At the r2SCAN+rVV10 level, Ta4Nb4Ru (I4/mmm) shows a specific surface energy of the easiest face in its most favourable termination of 2.47 J m-2 and a work function ϕ of the energetically favoured termination of the easiest-to-form crystal face of 4.76 eV.

At the HSE06+D3 level, Zn4TeS3 (Pmm2) shows a computed bandgap of 2.05 eV.

According to GGA-PBEsol, the (21-31) surface of β-diniobium nitride (P-31m) has a surface energy of 2.86 J m-2.

At the r²SCAN level, the (1 0 0) surface of B32 sodium thallide shows a surface energy of 0.39 J m-2.

At the r²SCAN level, Co4Ga3Sn (R-3m) shows a bulk modulus K of 165 GPa.

According to r2SCAN+rVV10, Ag2CdSiTeSe3 (Cm) has an average volume per atom of 26.5 A^3/atom.

According to HSE, AgInTeS (I212121) has a computed bandgap of 1.20 eV.

At the HSE level, Zn2SnSiP4 (I-4) shows a computed bandgap of 2.03 eV.

According to r²SCAN, Fe5Pt4 (I4/mmm) has an average volume per atom of 13.8 A^3/atom.

According to HSE, Rh2Sn (Pnma) has a computed bandgap of 0.00 eV.

According to r2SCAN+rVV10, HoBiS3 (Pnma) has a formation energy per atom of -1.44 eV atom⁻¹.

According to r²SCAN, the (11-21) surface of ZrTi3 (P63/mmc) has an E_vac − E_F of 3.63 eV.

At the r²SCAN level, NiNbO4 (C2/m) (remark: the magnetic order is undecided) shows a total magnetic moment per atom of 0.17 μB/atom.

According to a learned potential, harmonic, on a structure that the potential relaxed and DFT didn't, Ga2AlN3 (Cmc21) has a MLIP-predicted lowest ω_opt(Γ) (< 0 if imaginary) of 162 cm^-1, an ω_max(Γ) (MLIP, no LO-TO splitting) of 730 cm^-1, a lowest phonon frequency at cell-doubling wavevectors from a machine-learning potential (negative if imaginary) of 123 cm^-1, a MLIP minimum phonon frequency ω_min (negative if imaginary, otherwise 0) of 0 cm^-1, a phonon ω_max (MLIP) of 861 cm^-1 and an average phonon frequency from a machine-learning interatomic potential of 466 cm^-1.

At the r²SCAN level, Mn5Al (Cmmm) shows a bulk modulus K of 74 GPa.

When GeO2 (P42/mnm) is measured, the volume is 9.26 Å³/atom (diffraction). At the r2SCANh level, argutite (germanium dioxide) shows an average volume per atom of 9.2 A^3/atom.

At the r2SCAN+rVV10 level, Cu4MnSe4 (I-42m) (remark: with most of the surface rearranged) shows an elongation of the Wulff polyhedron of 1, a flatness of the minimum-surface-energy crystal shape of 1.08, a weighted surface energy of the Wulff shape of 0.58 J m-2, a formation energy of a 5-nanometer particle of -0.236 eV atom⁻¹ and a sphericity (Wulff construction) of 0.931.

At the r²SCAN level, Sc3Ga (P63/mmc) shows a modulus of elasticity in shear of 42 GPa and an elastic modulus of 106 GPa.

At the HSE level, La8CuGa7O24 (P-1) shows an average volume per atom of 11.8 A^3/atom.

According to r²SCAN, the (102) surface of Cd2SnSiP4 (I-4) has a surface energy of 0.77 J m-2.

At the an optimally tuned hybrid (PBE-based, with a spin-orbit correction) level, InGaSe3 (P61) shows a computed energy difference ΔE_g between the smallest direct and fundamental band gaps using the optimally tuned (OT) hybrid of 0.00 eV.

According to a search for surface states (r2SCAN), GaAlAsP (I212121) (remark: may differ on a face or cut of like energy) has a computed total extent of surface states into the band gap of 0.41 eV, a computed extent of occupied surface states into the band gap of 0.00 eV and a computed energy depth to which empty surface states extend into the bandgap of 0.41 eV.

According to HSE, SrAuO2 (C2/m) has a computed bandgap of 2.86 eV.

According to HSE, Ca8Sn15SiO40 (Cm) has a computed bandgap of 3.20 eV.